Relaxed structures from a DFT study of K on Cd's site in CdSe (P63mc)

They can include metastable forms and reference structures, such as a clean host or a free molecule. Learned potentials proposed many of the starting structures, and made any amorphous part.

A periodic cell (Cd23KSe24, charge -1), relaxed in r2SCAN+rVV10:
48
Lattice="8.6326 0 -7.0431 -4.3163 7.476 -7.0431 4.3163 7.476 7.0431" pbc="T T T"
Cd 4.339 5.032 -10.544
Cd 2.257 8.813 -10.492
Cd 6.442 8.77 -10.545
Se 4.355 5.006 -7.894
Se 2.165 8.695 -7.864
Se 6.454 8.752 -7.9
K 8.189 2.209 -7.331
Cd -2.102 6.255 -7.074
Cd 8.587 10.016 -7.059
Cd 2.171 6.209 -7.031
Cd 6.526 6.283 -7.005
Cd 4.295 9.909 -6.966
Cd 0.026 9.976 -6.999
Cd 6.428 13.628 -6.988
Se 4.384 2.527 -4.406
Se -2.159 6.281 -4.422
Se 2.205 6.265 -4.388
Se 6.525 6.261 -4.352
Se 0.021 9.977 -4.353
Se 8.6 10.036 -4.426
Se 6.494 13.773 -4.354
Se 8.665 2.562 -4.346
Se 4.356 9.981 -4.335
Cd 2.262 1.25 -3.499
Cd 4.358 5.008 -3.503
Cd 0.005 5.122 -3.472
Cd 2.188 8.751 -3.48
Cd 4.347 12.488 -3.502
Cd 8.684 5.001 -3.432
Cd 6.521 8.733 -3.437
Se 10 8.278 -1.228
Se 2.322 1.205 -0.912
Se 4.326 4.986 -0.863
Se 0.007 5.115 -0.891
Se 4.348 12.424 -0.855
Se 0.007 12.514 -0.872
Se 8.581 4.886 -0.799
Se 6.321 8.739 -0.806
Se 2.125 8.774 -0.838
Cd 2.159 6.25 -0.037
Cd 6.484 6.24 0.005
Cd 8.514 9.993 0.014
Cd 4.232 9.991 0.134
Se 2.184 6.221 2.599
Se 6.499 6.238 2.652
Se 4.354 10.029 2.767
Cd 2.145 8.739 3.389
Cd 4.329 5.008 3.52

A periodic cell (Cd23KSe24, charge +1), relaxed in r2SCAN+rVV10:
48
Lattice="8.6326 0 -7.0431 -4.3163 7.476 -7.0431 4.3163 7.476 7.0431" pbc="T T T"
Cd 6.483 8.526 -10.344
Se 2.113 8.613 -7.96
Se 4.26 5.035 -7.933
Se 6.559 8.593 -7.732
Cd 4.364 10.042 -7.553
Cd 6.494 6.083 -6.956
Cd 2.057 6.189 -6.968
Cd 3.785 2.766 -6.838
Cd 8.699 9.806 -6.835
Cd 0.597 10.269 -6.829
Se 4.3 10.004 -4.711
Se -2.214 6.222 -4.524
Se 2.136 6.206 -4.358
Se -0.058 9.879 -4.36
Se 6.492 13.678 -4.437
Se 4.2 2.401 -4.307
Se 6.401 6.206 -4.331
Se 8.74 9.874 -4.209
Cd 2.261 8.746 -3.659
Cd 6.386 8.775 -3.703
Cd 4.309 12.411 -3.661
Cd 6.448 1.191 -3.613
Se 8.64 2.552 -3.605
Cd 4.274 4.926 -3.488
Cd -0.081 5.05 -3.497
Cd 8.638 12.429 -3.548
Cd 8.605 5.192 -3.353
Se 1.214 0.99 -1.074
Se 6.409 8.732 -1.016
Se 2.166 8.803 -1.018
Se 4.232 12.562 -1.006
Se -0.087 4.872 -0.917
Se 11.783 8.716 -0.893
Se -0.142 12.167 -0.913
Se 4.166 5.02 -0.841
Se 8.647 5.239 -0.727
Cd 1.895 6.389 -0.171
Cd 4.282 10.063 -0.165
Cd 1.943 13.525 -0.131
Cd 6.352 6.302 -0.005
Cd 10.955 6.314 -0.03
K 1.613 3.243 0.982
Se 2.123 6.222 2.534
Se 4.276 10.1 2.454
Se 6.393 6.156 2.618
Cd 6.238 8.659 3.383
Cd 4.235 4.938 3.513
Cd 2.363 8.66 3.555

A periodic cell (Cd23KSe24, charge -1), relaxed in r2SCAN+rVV10:
48
Lattice="8.6326 0 -7.0431 -4.3163 7.476 -7.0431 4.3163 7.476 7.0431" pbc="T T T"
Cd 4.333 4.986 -10.563
Cd 2.178 8.734 -10.524
Cd 6.479 8.689 -10.474
Se 4.341 4.942 -7.916
Se 2.165 8.717 -7.884
Se 6.43 8.795 -7.838
Cd 2.2 6.228 -7.069
Cd 6.411 6.296 -6.991
Cd -0.011 9.897 -7.011
Cd 4.274 10.012 -7.028
Cd 6.466 13.684 -7.011
Se -2.188 6.243 -4.458
Se 4.35 2.487 -4.436
Se 2.22 6.238 -4.437
Se 6.504 6.206 -4.356
Se -0.002 9.936 -4.362
Se 4.308 9.957 -4.379
Se 8.627 9.97 -4.403
Se 6.476 13.706 -4.364
Se 8.659 2.467 -4.21
Cd 0.006 5.019 -3.654
Cd 2.235 1.224 -3.504
Cd 4.332 4.96 -3.51
Cd 2.159 8.705 -3.48
Cd 6.476 8.717 -3.53
Cd 10.76 8.678 -3.529
Cd -0.007 12.439 -3.512
Cd 4.318 12.449 -3.524
Cd 8.659 4.939 -3.433
Se -0.003 5.74 -1.166
Se 2.256 1.184 -0.923
Se 4.299 4.932 -0.864
Se 10.632 8.591 -0.949
Se 6.4 8.711 -0.883
Se -0.011 12.444 -0.872
Se 4.352 12.478 -0.878
Se 8.587 5.011 -0.805
Se 2.229 8.822 -0.845
K -0.067 2.931 -0.132
Cd 2.162 13.708 -0.056
Cd 6.417 6.235 0.011
Cd 2.224 6.31 0
Cd 8.595 9.889 -0.041
Cd 0.01 9.95 -0.002
Cd 4.345 10.04 0.072
Se 2.157 6.192 2.628
Se 6.463 6.209 2.649
Se 4.334 9.946 2.709

A periodic cell (Cd23KSe24, charge -1), relaxed in r2SCAN+rVV10:
48
Lattice="8.6326 0 -7.0431 -4.3163 7.476 -7.0431 4.3163 7.476 7.0431" pbc="T T T"
Cd 4.33 5.001 -10.551
Cd 2.152 8.731 -10.493
Cd 6.477 8.704 -10.495
Se 4.336 4.98 -7.909
Se 2.188 8.696 -7.859
Se 6.486 8.752 -7.858
Cd 4.321 9.968 -7.057
Cd 2.169 6.211 -7.046
Cd 6.465 6.27 -7.003
Cd 0.039 9.94 -7.008
Cd 6.439 13.667 -7.004
Se 4.355 2.503 -4.449
Se -2.18 6.248 -4.448
Se 2.197 6.241 -4.412
Se 6.493 6.229 -4.361
Se -0.005 9.956 -4.365
Se 4.321 9.968 -4.403
Se 8.616 9.993 -4.409
Se 6.474 13.717 -4.362
Se 8.64 2.496 -4.114
Cd -0.003 5.05 -3.572
Cd 4.33 4.969 -3.515
Cd 2.169 8.73 -3.518
Cd 6.473 8.729 -3.519
Cd 4.316 12.454 -3.525
Cd 8.66 4.999 -3.447
Se 2.433 1.092 -1
Se -0.007 5.312 -1.002
Se 10.484 8.529 -1.02
Se 4.294 4.953 -0.874
Se 6.391 8.699 -0.877
Se 2.185 8.793 -0.875
Se 4.363 12.412 -0.881
Se -0.013 12.471 -0.873
Se 8.59 4.972 -0.812
K -0.03 2.488 -0.055
Cd 6.433 6.218 -0.004
Cd 2.17 6.29 -0.043
Cd 8.562 9.942 -0.044
Cd 0.011 9.983 0
Cd 2.197 13.662 -0.046
Cd 4.316 9.976 0.075
Se 2.161 6.205 2.596
Se 6.462 6.199 2.632
Se 4.328 9.976 2.707
Cd 4.301 4.981 3.528
Cd 2.127 8.693 3.465
Cd 6.54 8.705 3.473

A periodic cell (Cd47KSe48, charge +1), relaxed in r2SCAN+rVV10:
96
Lattice="0 0 14.0861 12.9489 7.476 0 0 14.9521 0" pbc="T T T"
Cd 4.345 10.082 0.029
Cd 8.787 17.578 0.004
Cd 6.438 6.28 0.074
Cd 6.501 13.754 0.099
Cd 12.916 17.28 0.1
Cd 8.239 10.216 0.191
Cd 5.056 17.745 0.231
K 1.709 3.264 0.911
Se 2.15 6.205 2.548
Se 10.792 21.137 2.54
Se 2.149 13.683 2.558
Se 10.765 13.707 2.631
Se 8.597 17.469 2.637
Se 6.455 6.218 2.705
Se 0.011 9.923 2.712
Se 8.661 9.935 2.705
Se 4.349 9.951 2.655
Se 6.495 13.7 2.722
Se 4.311 17.393 2.704
Se 0.004 2.509 3.305
Cd 8.657 4.997 3.54
Cd 2.195 8.673 3.516
Cd 4.29 12.451 3.494
Cd 10.742 16.195 3.508
Cd 12.942 19.932 3.488
Cd 4.279 4.982 3.57
Cd 10.784 8.584 3.558
Cd 6.485 8.711 3.597
Cd 8.664 12.442 3.593
Cd 6.508 16.186 3.627
Cd 12.925 12.62 3.657
Cd 2.165 16.033 3.713
Se 4.336 12.456 6.133
Se 10.765 16.198 6.145
Se 12.944 19.917 6.132
Se 4.32 4.946 6.205
Se 8.652 4.997 6.178
Se 10.706 8.638 6.203
Se 2.217 8.714 6.154
Se 6.505 8.724 6.232
Se 8.642 12.406 6.227
Se 0.023 5.141 6.275
Se 2.263 16.111 6.323
Se 6.495 16.217 6.25
Cd 12.942 9.988 6.529
Cd 0.018 9.927 6.944
Cd 6.481 6.215 7.041
Cd 4.344 9.991 7.045
Cd 6.484 13.693 7.022
Cd 2.234 6.267 7.144
Cd 2.162 13.589 7.088
Cd 10.747 13.743 7.104
Cd 8.67 17.481 7.079
Cd 10.821 21.137 7.119
Cd 8.659 9.938 7.197
Cd 4.351 17.45 7.199
Se 12.892 10.096 9.328
Se 12.942 17.378 9.597
Se 6.461 6.196 9.7
Se 4.354 10.005 9.694
Se 2.152 13.633 9.715
Se 6.479 13.691 9.679
Se 10.752 13.717 9.728
Se 8.649 17.489 9.721
Se 2.205 6.238 9.768
Se 8.735 9.879 9.848
Se 10.825 21.189 9.753
Se 4.236 17.377 9.854
Cd 1.895 1.236 10.313
Cd 6.479 8.698 10.51
Cd 2.175 8.76 10.509
Cd 8.616 12.414 10.526
Cd 12.942 12.452 10.525
Cd 6.498 16.188 10.49
Cd 12.945 19.831 10.527
Cd 4.333 4.944 10.618
Cd 8.642 5.027 10.598
Cd 11.04 8.744 10.596
Cd 4.342 12.476 10.617
Cd 10.799 16.201 10.575
Se 1.195 0.997 12.948
Se 12.944 12.427 13.139
Se 6.445 8.729 13.181
Se 11.771 8.744 13.204
Se 2.216 8.886 13.156
Se 8.625 12.502 13.192
Se 10.78 16.139 13.217
Se 6.68 16.184 13.161
Se 12.863 19.686 13.162
Se 4.248 5.027 13.286
Se 8.649 5.132 13.251
Se 4.303 12.599 13.259
Cd 1.974 6.443 13.932
Cd 1.96 13.586 13.992
Cd 10.93 21.256 13.964
Cd 10.865 13.638 14.073

A periodic cell (Cd47KSe48, charge -1), relaxed in r2SCAN+rVV10:
96
Lattice="0 0 14.0861 12.9489 7.476 0 0 14.9521 0" pbc="T T T"
Cd 2.15 6.249 0.019
Cd 8.493 9.966 0.017
Cd 10.868 13.746 0
Cd 4.337 17.442 0.025
Cd 10.706 21.077 0.013
Cd 4.159 9.97 0.054
Cd 8.565 17.317 0.053
Se 6.475 6.241 2.61
Se 2.167 13.741 2.642
Se 6.463 13.713 2.641
Se 12.938 17.449 2.643
Se 0.009 2.514 2.677
Se 4.314 2.495 2.678
Se 2.149 6.245 2.671
Se 10.788 6.278 2.653
Se 4.298 9.989 2.688
Se 8.659 9.96 2.656
Se 10.809 13.72 2.657
Se 8.631 17.441 2.686
Cd 4.319 4.999 3.505
Cd 8.63 5.007 3.491
Cd 2.143 8.727 3.543
Cd 6.478 8.723 3.488
Cd 0.005 12.477 3.468
Cd 4.3 12.489 3.542
Cd 8.635 12.472 3.476
Cd 6.464 16.2 3.545
Cd 2.113 1.286 3.556
Cd 0.001 4.95 3.556
Cd 10.86 8.776 3.6
Cd 10.793 16.197 3.55
Se 8.592 4.984 6.139
Se 6.437 8.714 6.136
Se 0.005 12.458 6.121
Se 8.623 12.491 6.127
Se 2.146 1.254 6.21
Se 4.318 5.008 6.157
Se 2.13 8.735 6.187
Se 10.767 8.727 6.237
Se 4.317 12.467 6.186
Se 12.939 12.47 6.212
Se 6.468 16.194 6.188
Se 10.778 16.219 6.193
Cd 4.315 2.517 7.029
Cd 4.297 9.969 7.049
Cd 8.569 10.001 6.983
Cd 2.145 13.702 7.045
Cd 10.774 13.719 7.049
Cd 10.775 21.14 6.98
Cd 2.159 6.239 7.056
Cd 6.467 6.244 7.081
Cd 12.942 9.981 7.099
Cd 6.477 13.704 7.074
Cd 8.613 17.46 7.067
Cd 12.933 17.47 7.074
Se 8.582 10.034 9.614
Se 10.811 21.128 9.612
Se 4.332 2.533 9.671
Se 2.185 6.241 9.69
Se 6.488 6.253 9.72
Se 4.333 9.963 9.686
Se 2.145 13.699 9.681
Se 6.468 13.723 9.712
Se 10.771 13.72 9.687
Se 12.947 17.449 9.712
Se 8.625 17.483 9.7
Se 0.023 2.518 9.76
Cd 10.753 8.717 10.369
Cd 4.328 5 10.618
Cd 8.661 5.036 10.62
Cd 0.002 5.062 10.61
Cd 2.173 8.73 10.562
Cd 6.514 8.745 10.619
Cd 4.301 12.456 10.55
Cd 8.627 12.479 10.606
Cd 2.222 16.185 10.594
Cd 6.469 16.228 10.566
Cd 10.77 16.208 10.562
Cd 12.947 19.941 10.605
Se 9.943 8.244 12.805
Se 0.028 5.075 13.204
Se 2.066 8.734 13.202
Se 6.286 8.75 13.245
Se 4.323 12.411 13.193
Se 0.011 12.516 13.247
Se 8.678 12.457 13.248
Se 6.445 16.124 13.204
Se 2.283 16.174 13.186
Se 10.757 16.226 13.203
Se 8.554 19.771 13.243
Se 4.316 4.991 13.251
K 12.436 9.642 13.775
Cd 6.505 6.256 14.036
Cd 6.468 13.647 14.079
Cd 2.235 13.751 14.069
Cd 12.892 17.484 14.082

A periodic cell (Cd47KSe48, charge +1), relaxed in r2SCAN+rVV10:
96
Lattice="0 0 14.0861 12.9489 7.476 0 0 14.9521 0" pbc="T T T"
Cd 4.353 10.101 0.014
Cd 6.444 6.288 0.08
Cd 0.002 9.805 0.101
Cd 6.505 13.761 0.105
Cd 8.218 10.243 0.2
Cd 5.078 17.76 0.249
K 1.746 3.279 0.903
Se 2.147 6.197 2.549
Se 10.787 21.122 2.534
Se 2.155 13.685 2.569
Se 10.766 13.698 2.635
Se 8.603 17.457 2.639
Se 6.453 6.214 2.714
Se 0.013 9.913 2.715
Se 4.339 9.941 2.651
Se 8.651 9.924 2.71
Se 6.501 13.69 2.727
Se 4.323 17.393 2.718
Se 12.934 9.974 3.224
Cd 2.194 8.658 3.535
Cd 4.295 12.439 3.505
Cd 10.747 16.181 3.518
Cd 12.946 19.93 3.491
Cd 4.275 4.986 3.583
Cd 10.783 8.573 3.553
Cd 6.472 8.705 3.617
Cd 8.674 12.429 3.604
Cd 12.923 12.585 3.644
Cd 6.523 16.176 3.641
Cd 8.654 19.94 3.554
Cd 2.147 16.049 3.709
Se 4.334 12.46 6.143
Se 12.935 19.913 6.135
Se 4.317 4.948 6.216
Se 8.647 4.994 6.189
Se 10.705 8.64 6.201
Se 2.205 8.713 6.171
Se 6.502 8.722 6.249
Se 8.641 12.404 6.235
Se 10.764 16.188 6.155
Se 0.021 5.128 6.261
Se 2.25 16.125 6.316
Se 6.491 16.211 6.269
Cd 12.929 9.992 6.568
Cd 0 9.929 6.967
Cd 4.335 9.989 7.046
Cd 6.484 13.689 7.043
Cd 6.478 6.213 7.062
Cd 2.222 6.26 7.136
Cd 2.151 13.595 7.074
Cd 10.747 13.729 7.093
Cd 8.668 17.469 7.072
Cd 10.814 21.142 7.121
Cd 8.666 9.937 7.193
Cd 4.345 17.448 7.201
Se 12.89 10.115 9.339
Se 12.937 17.381 9.607
Se 6.463 6.194 9.711
Se 4.349 10.004 9.69
Se 2.152 13.633 9.701
Se 6.489 13.697 9.689
Se 10.762 13.721 9.716
Se 8.643 17.487 9.715
Se 2.203 6.235 9.76
Se 8.73 9.891 9.838
Se 10.821 21.19 9.751
Se 4.222 17.374 9.85
Cd 1.883 1.228 10.312
Cd 6.482 8.703 10.498
Cd 2.172 8.753 10.494
Cd 8.636 12.426 10.522
Cd 12.942 12.469 10.538
Cd 6.488 16.202 10.485
Cd 12.947 19.84 10.525
Cd 4.329 4.942 10.604
Cd 8.648 5.019 10.602
Cd 11.03 8.753 10.566
Cd 4.344 12.481 10.595
Cd 10.789 16.203 10.569
Se 1.188 1.015 12.944
Se 2.234 8.875 13.144
Se 12.944 12.425 13.146
Se 8.652 5.129 13.246
Se 6.449 8.731 13.175
Se 11.76 8.741 13.184
Se 8.632 12.522 13.19
Se 4.303 12.614 13.246
Se 10.806 16.147 13.205
Se 6.682 16.193 13.156
Se 12.873 19.686 13.157
Se 4.262 5.028 13.275
Cd 1.981 6.437 13.926
Cd 1.957 13.603 13.999
Cd 10.936 21.258 13.95
Cd 10.869 13.651 14.076
Cd 8.806 17.571 14.081

A periodic cell (Cd23KSe24, charge -1), relaxed in r2SCAN+rVV10:
48
Lattice="8.6326 0 -7.0431 -4.3163 7.476 -7.0431 4.3163 7.476 7.0431" pbc="T T T"
Cd 4.31 4.992 -10.561
Cd 6.445 8.707 -10.511
Se 4.322 4.953 -7.918
Se 2.185 8.715 -7.893
Se 6.438 8.768 -7.876
Cd 2.172 6.228 -7.081
Cd 6.417 6.284 -7.001
Cd 0.024 9.92 -7.007
Cd 4.296 9.985 -7.017
Cd 6.426 13.663 -7
Se -2.203 6.245 -4.453
Se 4.346 2.497 -4.443
Se 6.488 6.22 -4.363
Se 2.197 6.252 -4.441
Se -0.012 9.942 -4.365
Se 4.311 9.963 -4.377
Se 8.597 9.987 -4.427
Se 6.46 13.726 -4.362
Se 8.656 2.49 -4.283
Cd -0.007 5.055 -3.621
Cd 10.737 8.689 -3.593
Cd 6.506 1.293 -3.487
Cd 4.314 4.972 -3.526
Cd 8.653 4.953 -3.471
Cd 2.155 8.721 -3.491
Cd 6.472 8.719 -3.511
Cd 4.309 12.456 -3.517
Se -0.019 5.492 -1.068
Se 2.376 1.114 -0.967
Se 10.476 8.518 -1.027
Se 4.288 4.937 -0.883
Se 6.372 8.697 -0.871
Se 2.19 8.804 -0.856
Se 4.346 12.433 -0.873
Se -0.03 12.46 -0.88
Se 8.58 4.967 -0.835
K -0.074 2.641 -0.248
Cd 6.425 6.209 -0.018
Cd 2.192 6.29 -0.034
Cd 8.557 9.907 -0.034
Cd -0.016 9.965 -0.025
Cd 2.165 13.67 -0.046
Cd 4.314 9.999 0.092
Se 2.152 6.197 2.598
Se 6.455 6.189 2.622
Se 4.329 9.964 2.728
Cd 4.292 4.971 3.523
Cd 6.551 8.677 3.496

A periodic cell (Cd23KSe24, charge +1), relaxed in HSE06 with forces of up to 0.10 eV/Å left:
48
Lattice="8.6326 0 -7.0431 -4.3163 7.476 -7.0431 4.3163 7.476 7.0431" pbc="T T T"
Cd 6.483 8.538 -10.35
Se 2.139 8.632 -7.965
Se 4.252 5.022 -7.922
Se 6.551 8.594 -7.75
Cd 4.375 10.046 -7.529
Cd 6.624 13.768 -7.067
Cd 6.483 6.087 -6.956
Cd 2.056 6.201 -6.981
Cd 8.683 9.824 -6.857
Cd 3.788 2.755 -6.838
Cd 0.606 10.26 -6.836
Se 4.302 10.007 -4.675
Se -2.215 6.224 -4.508
Se 2.138 6.205 -4.372
Se -0.048 9.888 -4.369
Se 6.498 13.679 -4.433
Se 4.198 2.406 -4.314
Se 6.402 6.2 -4.327
Se 8.73 9.877 -4.236
Cd 2.259 8.74 -3.652
Cd 6.389 8.767 -3.694
Cd 4.305 12.427 -3.663
Cd 6.444 1.19 -3.608
Se 8.632 2.546 -3.59
Cd 4.271 4.927 -3.486
Cd -0.077 5.048 -3.507
Cd 8.641 12.423 -3.543
Cd 8.605 5.184 -3.355
Se 1.2 0.967 -1.084
Se 6.398 8.738 -1.003
Se 2.157 8.803 -1.01
Se 4.23 12.553 -1.005
Se -0.082 4.917 -0.925
Se 11.791 8.658 -0.928
Se -0.134 12.198 -0.914
Se 4.189 5.012 -0.838
Se 8.639 5.224 -0.744
Cd 1.915 6.391 -0.16
Cd 4.272 10.059 -0.156
Cd 1.952 13.525 -0.119
Cd 6.357 6.308 -0.003
K 1.606 3.247 0.975
Se 4.279 10.089 2.463
Se 2.125 6.226 2.554
Se 6.384 6.165 2.618
Cd 6.241 8.661 3.382
Cd 4.239 4.937 3.516
Cd 2.353 8.67 3.542

A periodic cell (Cd23KSe24, charge -1), relaxed in HSE06:
48
Lattice="8.6326 0 -7.0431 -4.3163 7.476 -7.0431 4.3163 7.476 7.0431" pbc="T T T"
Cd 4.339 5.032 -10.544
Cd 2.257 8.813 -10.492
Cd 6.442 8.77 -10.545
Se 4.355 5.006 -7.894
Se 2.165 8.695 -7.864
Se 6.454 8.752 -7.9
K 8.189 2.209 -7.331
Cd -2.102 6.255 -7.074
Cd 8.587 10.016 -7.059
Cd 2.171 6.209 -7.031
Cd 6.526 6.283 -7.005
Cd 4.295 9.909 -6.966
Cd 0.026 9.976 -6.999
Cd 6.428 13.628 -6.988
Se 4.384 2.527 -4.406
Se -2.159 6.281 -4.422
Se 2.205 6.265 -4.388
Se 6.525 6.261 -4.352
Se 0.021 9.977 -4.353
Se 8.6 10.036 -4.426
Se 6.494 13.773 -4.354
Se 8.665 2.562 -4.346
Se 4.356 9.981 -4.335
Cd 2.262 1.25 -3.499
Cd 4.358 5.008 -3.503
Cd 0.005 5.122 -3.472
Cd 2.188 8.751 -3.48
Cd 4.347 12.488 -3.502
Cd 8.684 5.001 -3.432
Cd 6.521 8.733 -3.437
Se 10 8.278 -1.228
Se 2.322 1.205 -0.912
Se 4.326 4.986 -0.863
Se 0.007 5.115 -0.891
Se 4.348 12.424 -0.855
Se 0.007 12.514 -0.872
Se 8.581 4.886 -0.799
Se 6.321 8.739 -0.806
Se 2.125 8.774 -0.838
Cd 2.159 6.25 -0.037
Cd 6.484 6.24 0.005
Cd 8.514 9.993 0.014
Cd 4.232 9.991 0.134
Se 2.184 6.221 2.599
Se 6.499 6.238 2.652
Se 4.354 10.029 2.767
Cd 2.145 8.739 3.389
Cd 4.329 5.008 3.52

A periodic cell (Cd23KSe24, net moment 1 μB), relaxed in HSE06:
48
Lattice="8.6326 0 -7.0431 -4.3163 7.476 -7.0431 4.3163 7.476 7.0431" pbc="T T T"
Cd 4.361 5.035 -10.543
Cd 2.244 8.813 -10.49
Cd 6.462 8.76 -10.542
Se 4.373 5.014 -7.896
Se 2.183 8.743 -7.864
Se 6.476 8.779 -7.898
K 8.238 2.212 -7.339
Cd -2.061 6.251 -7.053
Cd 2.2 6.252 -7.023
Cd 6.539 6.307 -7.004
Cd 0.033 9.983 -6.966
Cd 4.331 9.971 -7.008
Cd 6.468 13.529 -6.911
Se 4.375 2.53 -4.402
Se -2.146 6.276 -4.412
Se 2.204 6.266 -4.384
Se 6.511 6.277 -4.358
Se 4.334 10.015 -4.371
Se 8.586 10.043 -4.429
Se 8.666 2.525 -4.342
Se 0.03 9.988 -4.33
Se 6.493 13.764 -4.316
Cd 2.263 1.248 -3.483
Cd 4.357 5.015 -3.51
Cd 8.662 4.975 -3.522
Cd 0.011 5.106 -3.478
Cd 2.195 8.752 -3.483
Cd 6.474 8.759 -3.493
Cd 4.34 12.489 -3.467
Se 10.034 8.268 -1.144
Se 2.358 1.192 -0.901
Se 4.321 4.976 -0.87
Se 8.582 4.996 -0.862
Se 0.007 5.135 -0.896
Se 0.032 12.524 -0.861
Se 6.358 8.711 -0.842
Se 2.175 8.774 -0.834
Se 4.388 12.426 -0.827
Cd 2.164 6.25 -0.048
Cd 6.434 6.228 0.04
Cd -0.002 10.015 -0.032
Cd 8.447 10.045 0.04
Cd 4.276 9.992 0.156
Se 2.185 6.198 2.596
Se 6.504 6.243 2.67
Se 4.323 9.991 2.803
Cd 2.088 8.698 3.318
Cd 4.338 5.012 3.535

A periodic cell (Cd23KSe24, charge +1), relaxed in DD-RSH-CAM with forces of up to 0.13 eV/Å left:
48
Lattice="8.6326 0 -7.0431 -4.3163 7.476 -7.0431 4.3163 7.476 7.0431" pbc="T T T"
Cd 6.484 8.536 -10.345
Se 2.138 8.631 -7.967
Se 4.252 5.022 -7.923
Se 6.553 8.589 -7.742
Cd 4.377 10.045 -7.538
Cd 6.626 13.773 -7.065
Cd 6.485 6.08 -6.955
Cd 2.057 6.203 -6.981
Cd 8.684 9.824 -6.854
Cd 3.805 2.747 -6.843
Cd 0.6 10.256 -6.838
Se 4.298 10.007 -4.688
Se -2.213 6.224 -4.511
Se 2.137 6.204 -4.37
Se -0.057 9.886 -4.373
Se 6.5 13.679 -4.432
Se 4.2 2.403 -4.313
Se 6.4 6.199 -4.325
Se 8.732 9.874 -4.229
Cd 2.254 8.743 -3.657
Cd 6.386 8.768 -3.699
Cd 4.305 12.426 -3.668
Cd 6.448 1.192 -3.608
Se 8.638 2.549 -3.599
Cd 4.27 4.925 -3.484
Cd -0.078 5.046 -3.503
Cd 8.643 12.423 -3.543
Cd 8.604 5.185 -3.352
Se 1.192 0.98 -1.074
Se 6.401 8.742 -1.006
Se 2.156 8.804 -1.014
Se 4.23 12.557 -1.008
Se -0.08 4.9 -0.919
Se 11.799 8.672 -0.92
Se -0.135 12.197 -0.913
Se 4.182 5.01 -0.835
Se 8.637 5.229 -0.738
Cd 1.913 6.389 -0.163
Cd 4.271 10.061 -0.159
Cd 1.951 13.53 -0.12
Cd 6.352 6.311 -0.005
K 1.607 3.248 0.975
Se 2.125 6.223 2.55
Se 4.279 10.089 2.461
Se 6.383 6.166 2.618
Cd 6.241 8.663 3.389
Cd 4.238 4.935 3.516
Cd 2.356 8.668 3.545

A periodic cell (Cd23KSe24, charge -1), relaxed in DD-RSH-CAM:
48
Lattice="8.6326 0 -7.0431 -4.3163 7.476 -7.0431 4.3163 7.476 7.0431" pbc="T T T"
Cd 6.443 8.772 -10.554
Cd 4.343 5.035 -10.545
Cd 2.255 8.812 -10.495
Se 4.359 5.006 -7.894
Se 2.155 8.688 -7.863
Se 6.453 8.745 -7.905
K 8.197 2.215 -7.319
Cd -2.099 6.259 -7.072
Cd 8.58 10.023 -7.07
Cd 2.171 6.204 -7.027
Cd 6.53 6.279 -6.999
Cd 4.292 9.894 -6.969
Cd 0.016 9.975 -6.998
Cd 6.419 13.617 -6.987
Se 4.388 2.531 -4.41
Se -2.156 6.28 -4.421
Se 2.208 6.267 -4.384
Se 8.6 10.048 -4.437
Se 6.496 13.775 -4.353
Se 8.664 2.56 -4.349
Se 6.526 6.268 -4.345
Se 0.027 9.982 -4.349
Se 4.36 9.982 -4.333
Cd 2.262 1.254 -3.498
Cd 4.363 5.009 -3.503
Cd 0.007 5.111 -3.479
Cd 2.192 8.754 -3.478
Cd 4.348 12.488 -3.503
Cd 8.689 5.002 -3.439
Cd 6.529 8.742 -3.432
Se 10.029 8.293 -1.21
Se 2.308 1.209 -0.908
Se 4.33 4.985 -0.864
Se 0.002 5.112 -0.896
Se 4.347 12.423 -0.855
Se 0.004 12.523 -0.87
Se 8.573 4.867 -0.8
Se 6.307 8.743 -0.803
Se 2.118 8.768 -0.834
Cd 2.156 6.239 -0.04
Cd 6.487 6.243 0.001
Cd 8.509 9.993 0.008
Cd 4.221 9.991 0.137
Se 2.192 6.219 2.593
Se 6.502 6.242 2.651
Se 4.353 10.023 2.774
Cd 2.142 8.737 3.382
Cd 4.333 5.013 3.523

A periodic cell (Cd23KSe24, net moment 1 μB), relaxed in DD-RSH-CAM:
48
Lattice="8.6326 0 -7.0431 -4.3163 7.476 -7.0431 4.3163 7.476 7.0431" pbc="T T T"
Cd 4.362 5.038 -10.544
Cd 2.246 8.815 -10.486
Cd 6.461 8.761 -10.546
Se 4.376 5.018 -7.898
Se 2.181 8.743 -7.861
Se 6.476 8.779 -7.9
K 8.24 2.215 -7.337
Cd -2.058 6.254 -7.053
Cd 4.121 2.581 -6.996
Cd 2.2 6.252 -7.023
Cd 6.542 6.307 -7.003
Cd 0.027 9.982 -6.966
Cd 4.33 9.974 -7.01
Cd 6.473 13.514 -6.903
Se 4.378 2.529 -4.4
Se 8.665 2.522 -4.357
Se -2.144 6.275 -4.412
Se 2.205 6.266 -4.384
Se 6.511 6.276 -4.357
Se 4.333 10.017 -4.372
Se 8.584 10.045 -4.428
Se 0.031 9.987 -4.329
Se 6.492 13.768 -4.311
Cd 2.263 1.249 -3.48
Cd 4.357 5.015 -3.509
Cd 8.661 4.971 -3.53
Cd 0.012 5.105 -3.476
Cd 2.196 8.751 -3.482
Cd 6.471 8.759 -3.497
Cd 4.339 12.489 -3.465
Se 10.04 8.27 -1.138
Se 2.342 1.198 -0.897
Se 4.321 4.974 -0.87
Se 8.586 5.004 -0.867
Se 0.004 5.12 -0.892
Se 0.037 12.526 -0.862
Se 6.364 8.709 -0.844
Se 2.177 8.773 -0.83
Se 4.39 12.424 -0.826
Cd 2.161 6.245 -0.05
Cd 6.432 6.226 0.042
Cd -0.001 10.015 -0.034
Cd 4.279 9.991 0.159
Se 2.185 6.197 2.596
Se 6.504 6.244 2.671
Se 4.325 9.992 2.808
Cd 2.089 8.7 3.302
Cd 4.339 5.011 3.533
